Calculated properties

r²SCAN predicts that lanthanum diphosphide (No. 225) has an average volume per atom of 26.6 Å^3/atom. As measured, LaP2 (Cc) has a volume of 22.77 Å³/atom (diffraction).
GGA-PBEsol gives AlGa3P2As2 (No. 8) an average volume per atom of 21.4 Å^3/atom.
MACE-MPA-0 (machine-learned potential) gives Fe3As (No. 221) an average volume per atom of 12.1 Å^3/atom.
PET-OMat-S (machine-learned potential) predicts that Cu6Fe2SnS8 (P-4m2) (+1.5% biaxial strain in the (001) plane) (remark: not the ground state) has an average volume per atom of 18.1 Å^3/atom. Measurements on unstrained Cu6Fe2SnS8 (P-4m2) find a volume of 18.22 Å³/atom (diffraction).